Computed values

With DFT (r2SCAN), we obtain for Pu2Pd2In (P4/mbm) (remark: not the ground state) a net magnetization of 2.16 μB per atom. Calculations on GeSeO (P3_1) with WC yield a theoretical E_g (direct) of 1.826 eV. With LAK, we obtain for Sn2Ta2SSe7 (P3m1) a theoretical band gap of 0.00 eV. With DFT (LDA), we obtain for TaNb2W4Ru (R-3m) (remark: doubtful: it includes the strain energy of another functional's geometry) a formation energy from the elements of -0.01 eV per atom. With vdW-DF2, we obtain for La2Cu2Au3 (C2/m) (at the lattice parameters of La2Pd2Au3) a near-Fermi-level density of states (DOS, window half-width ≈ 0.2 eV) of 0.652 states/eV per atom. Calculations on Hg3Zn2S5 (I-4m2) (+0.5% uniaxial strain along [001]) with hybrid DFT (HSE06) yield a theoretical band gap of 1.27 eV. Calculations on SrAlB2O6 (R-3) (6 GPa) with DFT (r2SCAN) yield an a-axis lattice constant of 4.847 Å, a unit cell dimension c of 15.14 Å, a crystallographic density D_x of 3.756 g/cm3, an average nearest-neighbor distance of 1.529 Å, a minimum first-shell coordination distance d_min of Sr of 2.579 Å and a maximum distance from Sr to its first-shell neighbors of 2.579 Å. With DFT (PBEsol), we obtain for TaRu8 (I4/mmm) ([001] axis strained uniaxially by +0.5%) a near-Fermi-level density of states (DOS, window half-width ≈ 0.2 eV) of 1.114 states/eV per atom, a strain energy of 0.331 meV per atom and a σ (uniaxial, tension positive) of 1.598 GPa. Calculations on InGa3Te2Se2 (Cm) with HSE06+D3 yield a volume of 29.4 Å³/atom. With DFT (r2SCAN), we obtain for Mn2RuGa (P4/mmm) (4 GPa) a volume of 13.4 Å³/atom. Calculations on Na2CuSbS4 (Amm2) (-3% (001) biaxial strain) with DFT (PBEsol) (remark: doubtful) yield a near-Fermi-level density of states (DOS, window half-width ≈ 0.2 eV) of 0.644 states/eV per atom and a strain energy of 5.442 meV per atom. With optB86b-vdW, we obtain for Nb8Sn3AuC4 (Imm2) a near-Fermi-level density of states (DOS, window half-width ≈ 0.4 eV) of 0.514 states/eV per atom. Calculations on Au3Cu3Ga2 (Pmmm) with PET-OMat-S (machine-learned potential) yield a volume of 15.2 Å³/atom. Calculations on C2H4N4 (P2_1/c) (1 GPa) with r2SCAN+D3(BJ) yield a m_e* of 1.72 m_e. With PBEsol+SOC, we obtain for Fe3Pd5 (Cmmm) (magnetic moments reversed on every other (100) plane) (remark: doubtful: it includes the strain energy of another functional's geometry) an energy difference E − E(FM start) of 27.38 meV per Fe atom. Calculations on Ag3Cu2NiSn2 (R3m) (8 GPa) with PET-OMat-S (machine-learned potential) yield a volume of 15.6 Å³/atom. Calculations on Pb2CdS3 (I4/mmm) (+1.5% (110) biaxial strain) with hybrid DFT (HSE06) yield an out-of-plane strain normal to (110) of -0.329 %. With DFT (r2SCAN), we obtain for NbCu3Al2 (P6_3/mmc) a theoretical band gap of 0.00 eV. With OFR2, we obtain for FeIr4Si2 (R-3m) a near-Fermi-level density of states (DOS, window half-width ≈ 0.2 eV) of 0.271 states/eV per atom, a spin polarization P close to the Fermi level of 20.79 % and a maximum spin magnetic moment on a single atom of 3.053 μ_B. With hybrid DFT (HSE06), we obtain for PtSn4 (P3_121) a near-Fermi-level density of states (DOS, window half-width ≈ 0.4 eV) of 0.334 states/eV per atom. With rVV10, we obtain for Pb4H6Cl10Si4 (P-1) (4.5 GPa) a theoretical E_g (direct) of 1.305 eV. With DFT (r2SCAN), we obtain for NaHg2GaS4 (I-42m) (+0.75% biaxial strain in the (001) plane) a directionally averaged hole effective mass (harmonic mean) of 0.400 m_e, a strain energy of 0.340 meV per atom and an average of the two in-plane principal stresses (tension taken as positive) of 0.269 GPa. With DFT (r2SCAN), we obtain for V2FePt5 (Cmmm) (remark: doubtful) a net magnetization of 0.12 μB per atom. With hybrid DFT (HSE06), we obtain for BaAu4Se3 (Cmcm) a theoretical band gap of 0.00 eV. Measurements on La4Ni3O8 (I4/mmm) find a = 3.971, c = 26.106 Å (diffraction). With DFT (r2SCAN), we obtain for La4Ni3O8 (I4/mmm) an a-axis lattice constant of 3.934 Å, a unit cell dimension c of 26.24 Å, a crystallographic density D_x of 7.031 g/cm3, an average nearest-neighbor distance of 2.143 Å, a minimum first-shell coordination distance d_min of Ni of 1.967 Å and a maximum distance from Ni to its first-shell neighbors of 1.967 Å. Calculations on Sn2BiSbSe5 (Cmc21) with PET-OMat-S (machine-learned potential) yield a volume of 31.1 Å³/atom. Calculations on Pd2AgAuZn (Cmcm) with AM05 (remark: doubtful: it includes the strain energy of another functional's geometry) yield a formation energy from the elements of -0.30 eV per atom. Calculations on La12Sn3Al (P4/mmm) (on the lattice of La12Zn3Al) with HSE12+SOC yield a theoretical band gap of 0.00 eV. With HISS, we obtain for PbSnS2 (Amm2) (+2% (001) biaxial strain, out-of-plane dimension fixed) a directionally averaged hole effective mass (harmonic mean) of 0.238 m_e. Calculations on SrAg3Al2 (P6/mmm) with DFT (LDA) yield a near-Fermi-level density of states (DOS, window half-width ≈ 0.2 eV) of 0.490 states/eV per atom. With hybrid DFT (HSE06), we obtain for Rb2MgMnF6 (P4/mmm) (+1% (001) biaxial strain) (remark: not the ground state) a theoretical band gap of 5.09 eV. Calculations on Zn2HfSe4 (I-42m) with SevenNet-0 (machine-learned potential) (remark: without LO-TO splitting) yield an ω_max(Γ) of 224 cm^-1.